Calculated properties

Crystal & Symmetry & Functional & Volume [Å³/atom] & measured \\
\hline
K3Sr(PO4)2 & C2/m & r2SCAN meta-GGA & 15.6 & - \\
Sr2HIO6 & P1 & r2SCAN meta-GGA & 13.2 & - \\
CsCuBr3 & C2221 & r2SCAN+U+rVV10 & 30.0 & volume 30.98 Å³/atom (diffraction) \\
Ta2NiAu & P4mm & r2SCAN meta-GGA & 15.9 & - \\
PdAuSb2 & P-3m1 & r2SCAN meta-GGA & 22.2 & - \\
Cr4Ga & I4/m & r2SCAN meta-GGA & 13.3 & - \\
WCrB & Pmma & r2SCAN meta-GGA & 10.7 & - \\
V2Ru5As & Pbam & r2SCAN meta-GGA & 13.4 & - \\
V4GaAsN2 & P-6m2 & r2SCAN meta-GGA & 11.8 & - \\
Ca7Ag2Au2 & Imm2 & r2SCAN meta-GGA & 29.6 & - \\
KNiPu2S4 & Cmcm & r2SCAN meta-GGA & 23.5 & - \\
CeP5O14 & Pmna & r2SCAN+U & 13.3 & volume 13.10 Å³/atom (293 K, diffraction) \\
Cs3AgPb2Br9 & P-3m1 & r2SCAN+rVV10 & 36.6 & - \\
Ba6PtZn2 & P21/c & r2SCAN meta-GGA & 46.0 & - \\
Cs3PmBi2Te6 & C2/m & r2SCAN+rVV10 & 40.6 & - \\
Cs2Th2SnTe6 & C2/m & r2SCAN+rVV10 & 44.4 & - \\